Simulation summary

MnZnOTe [P3m1, No. 156], -1% equibiaxial strain in (0001) by DFT (PBE) → magnetic moment 1.25 μB/atom
ZrVS4 [P-6m2], +0.5% biaxial strain in the (0001) plane by DFT (LDA) → magnetic moment 0.08 μB/atom
Mg2CuO3 [Immm, No. 71] by WC → magnetic moment 0.13 μB/atom
KCu2NiF7 [C2/c, No. 15] by DFT (r2SCAN) → magnetic moment 0.00 μB/atom
CdCuO2 [R3m], +0.5% uniaxial strain along [0001] by SCAN → magnetic moment 0.25 μB/atom
Ti2TaWCo8 [P3m1] by DFT (LDA) → magnetic moment 0.17 μB/atom
Pb2Fe3O5 [P2/m, No. 10] by PBE+U → magnetic moment 0.00 μB/atom
AgVGe2O6 [C2/c, No. 15] by PBE+U → magnetic moment 0.20 μB/atom
BaMgMnSn2 [P4/nmm, No. 129] by DFT (PBE) → magnetic moment 0.00 μB/atom
HfCoVSi2 [I-4m2, No. 119], with the lattice vectors of HfCoNiSi2 by DFT (PBEsol) → magnetic moment 0.33 μB/atom
DyNiSb [F-43m] by HSE03 → magnetic moment 1.67 μB/atom
NaFeO2 [C2/m] by PBEsol+U → magnetic moment 0.00 μB/atom [experiment: NaFeO2 (R-3m): saturation moment per atom 1.25 μB (in a saturating field, pulsed-field magnetization to 25 T)]
RbPbFeF5 [Imma, No. 74] by PBE+U → magnetic moment 0.57 μB/atom
DyTiSi [P4/nmm, No. 129] by DFT (PBE) → magnetic moment 1.56 μB/atom
YFe3 [R-3m, No. 166], -2.4% equibiaxial strain in (0001) by DFT (PBE) → magnetic moment 1.30 μB/atom [experiment: unstrained YFe3 (R-3m): saturation moment per atom 1.33 μB (2 K, SQUID magnetometry)]
MnSiO3 [R-3, No. 148] by LDA+U → magnetic moment 0.00 μB/atom
VC [P-6m2, No. 187], -2% equibiaxial strain in (0001) by DFT (PBEsol) → magnetic moment 0.22 μB/atom
Ca6MnN5 [P63/mcm, No. 193], FM spin arrangement by DFT (PBEsol) → magnetic moment 0.17 μB/atom
Gd2Pd2Pb [P4/mbm, No. 127] by LDA (VWN) → magnetic moment 2.82 μB/atom
ZrReS2Te2 [P-6m2, No. 187] by DFT (PBE) → magnetic moment 0.00 μB/atom
Li2Co6Pd2In3 [P63/mmc] by DFT (PBE) → magnetic moment 0.00 μB/atom
CdMnTe2 [P-4m2] by DFT (PBE) → magnetic moment 0.00 μB/atom
Ti3MoRuCo [P4mm, No. 99], (001) biaxial strain, ε∥ = +1%, ε⊥ = 0 by DFT (PBE) → magnetic moment 0.06 μB/atom
CrNiAs2Se6 [C2, No. 5], under an applied pressure of 8 GPa by rev-vdW-DF2 → magnetic moment 0.20 μB/atom
CrTaN2 [P4/mmm, No. 123] by DFT (PBE) → magnetic moment 0.61 μB/atom
CuNi [P4/mmm, No. 123] by DFT (PBE) → magnetic moment 0.24 μB/atom
Na2PtVO4 [C2/m, No. 12], with the lattice vectors of Na2NiVO4 by DFT (PBE) → magnetic moment 0.12 μB/atom
Zr3Mn3Bi2 [R32], spins ferromagnetic by DFT (r2SCAN) → magnetic moment 0.96 μB/atom
Ba2Mn3As2O2 [I-4m2, No. 119], under uniaxial strain of -2% in the [110] direction by DFT (PBEsol) → magnetic moment 0.44 μB/atom
CoCrO4, 2D sheet by DFT (PBEsol) (remark: doubtful) → magnetic moment 0.17 μB/atom
Mn2V3O8 [P63mc] by PBE+U → magnetic moment 1.00 μB/atom
α-MnTe [P63/mmc], -4.5% uniaxial strain along [0001] by DFT (r2SCAN) → magnetic moment 0.00 μB/atom